Computed values

FeCoAl₂As₂ in R3̄m, ε_biax = +2% in the (112̄0) plane, all other strains zero / DFT (PBE) / average nearest-neighbor distance ⟨dNN⟩ 2.448 Å / shortest Co nearest-neighbour distance 2.433 Å / distance from cobalt to the furthest atom in its first coordination sphere 2.445 Å
B₂NP in Cmm2, under an applied pressure of 2 GPa / r2SCAN+D3(BJ) / average volume per atom 12.1 Å³/atom
InAlPSb in Pmm2 / PET-OMAD-S+D3(BJ) (machine-learned potential) / lowest q = 0 optical phonon frequency ν_opt (minus sign if imaginary) 55.69 1/cm
WMoSe4 in P-6m2, -1.5% biaxial strain in the (0001) plane / PBE0 / theoretical direct gap Eg,dir 2.769 eV [observed: unstrained WMoSe4 (alloy, P63/mmc): smallest direct gap = 1.56 eV (optical absorption at room temperature)]
EuYGaSi₃ in Pnma / PBE+U / E_form -0.46 eV/atom
γ-tellurium dioxide, +1.6% strain applied along the [100] axis / DFT (PBE) / a 4.548 Å / b lattice parameter 5.108 Å / lattice constant c 8.805 Å / theoretical density 5.183 g/cm3 / average nearest-neighbor distance ⟨dNN⟩ 1.898 Å / shortest Te nearest-neighbour distance 1.882 Å [observed: TeO2 (P212121): a = 4.343 Å (single crystal, 296 K, single-crystal X-ray diffraction, on the paper's own axes); unstrained TeO2 (P41212): density = 6.02 g/cm³ (298 K)]
beta′-TiNi₂Al / MACE-MPA-0 (machine-learned potential) / VRH shear modulus G 54.81 GPa / isotropic Young's modulus in the Voigt–Reuss–Hill (VRH) scheme 147.2 GPa / single-crystal elastic constant C11 189.3 GPa / single-crystal elastic constant C12 139.6 GPa / single-crystal elastic constant C44 92.39 GPa / Poisson's ratio (Hill) 0.343 [observed: TiNi2Al (phase not stated): Young's modulus = 262.3 GPa (reaction phase in brazed joint, nanoindentation)]
Ca₂CuNiO₆ in P4/mmm / RPBE / density of states within about 0.2 eV of the Fermi energy 0.864 states/eV per atom / spin polarisation in the vicinity of the Fermi level -62.03 % / maximum atom-resolved spin moment 0.369 Bohr magnetons
ordered RbBr₀.₇₅Cl₀.₂₅ in Pm3̄m / PET-OMAD-S (machine-learned potential) / average volume per atom 38.9 Å³/atom
BiSbSe₃, 2D sheet / HSE06 hybrid DFT / valence band maximum below the vacuum level 6.02 eV
BaMn₂Sb₂ in I4/mmm, -1.2% strain applied along the [110] axis / DFT (PBEsol) (remark: not the ground state) / strain averaged over the two transverse directions 0.495 %
ordered Ga₁.₅Al₀.₅O₃ in R3 / DFT (PBE) / E_form -2.11 eV/atom